First-principles data

Compound; Symmetry; Functional; Result; expt.
beta-germanium disulfide; P21/c, No. 14; HSE06; theoretical band gap 3.5 eV; GeS2 (amorphous): optical gap = 3.07 eV (298 K, Tauc gap)
rhenium trichloride; R-3m, No. 166; r2SCAN; cohesive energy 3.68 eV per atom; cohesive energy = 3.65 eV per atom (heats of formation)
KCu3S2; C2/m, No. 12; r2SCAN+D4; volume 17 Å³/atom; volume = 18.23 Å³/atom (diffraction)
TiS3; P21/m; r2SCAN; volume 19 Å³/atom; volume = 18.12 Å³/atom (293 K, diffraction)